Calculated properties

At the DFT-r2SCAN level, BaNi5Sn2 (Immm) shows a volume of 17.4 Å³/atom.
According to DFT-r2SCAN, Pd4Au3 (#71) has a volume of 16.0 Å³/atom.
At the r2SCAN+U+rVV10 level, Cs3SrMn2Cl9 (#164) shows a volume of 29.0 Å³/atom.
At the DFT-r2SCAN level, Sr2Au3Sn4Ge (P-4m2) shows a volume of 25.4 Å³/atom.
Experimentally, LiGe (I41/a) has a volume of 17.23 Å³/atom (293 K, diffraction). According to DFT-r2SCAN, LiGe (#141) has a volume of 15.7 Å³/atom.
According to DFT-r2SCAN, NbVB3 (Cmcm) has a volume of 9.2 Å³/atom.
At the r2SCAN+U+rVV10 level, CsMgFe2Cl8 (#2) shows a volume of 27.5 Å³/atom.
According to r2SCAN+rVV10, NaAg2YBr6 (R3) has a volume of 28.6 Å³/atom.
At the r2SCAN+rVV10 level, Sc3C2 (#166) shows a volume of 16.7 Å³/atom.
At the r2SCAN+U level, La3Co2ScO9 (#164) shows a volume of 11.6 Å³/atom.
According to DFT-r2SCAN, Sr2Ca3Pd4 (#14) has a volume of 25.9 Å³/atom.
At the DFT-r2SCAN level, Y6Ag2Al (#71) shows a volume of 27.6 Å³/atom.
At the DFT-r2SCAN level, antiperovskite Li3HSe shows a volume of 12.2 Å³/atom.
At the r2SCAN+rVV10 level, Na2AgYI6 (#146) shows a volume of 37.4 Å³/atom.
At the DFT-r2SCAN level, BaPdPtSn2 (#119) shows a volume of 25.4 Å³/atom.
According to DFT-r2SCAN, TaMoCo6 (#25) has a volume of 12.1 Å³/atom.
According to DFT-r2SCAN, Mg3Ag3Au2 (#47) has a volume of 17.6 Å³/atom.
According to DFT-r2SCAN, Y4TiIr5 (#123) has a volume of 18.8 Å³/atom.
At the r2SCAN+rVV10 level, Fr2AgCmCl6 (#225) shows a volume of 31.3 Å³/atom.
At the DFT-r2SCAN level, Y2CuZnAs2O2 (#115) shows a volume of 16.8 Å³/atom.
At the DFT-r2SCAN level, Ti4In3Al (P4/mmm) shows a volume of 18.4 Å³/atom.
At the DFT-r2SCAN level, ZrTiRh (#129) shows a volume of 17.2 Å³/atom.
At the DFT-r2SCAN level, YMg4Cu (#51) shows a volume of 22.0 Å³/atom.
According to r2SCAN+rVV10, OsBr3Cl2 (P-1) has a volume of 27.1 Å³/atom.
At the DFT-r2SCAN level, Cu2CrTe3 (#12) shows a volume of 23.5 Å³/atom.
According to r2SCAN+U, V3OF5 (#12) has a volume of 11.9 Å³/atom.
At the r2SCAN+rVV10 level, In7Br9 (#205) shows a volume of 30.9 Å³/atom.
According to DFT-r2SCAN, ScRu2Ga (#225) has a volume of 14.8 Å³/atom.
At the DFT-r2SCAN level, Ti6Ir2N (#12) shows a volume of 14.9 Å³/atom.
At the r2SCAN+rVV10 level, KI2 (#12) shows a volume of 45.8 Å³/atom.
According to DFT-r2SCAN, LiPdF4 (#14) has a volume of 11.6 Å³/atom.
According to DFT-r2SCAN, VCu3Au12 (#123) has a volume of 16.4 Å³/atom.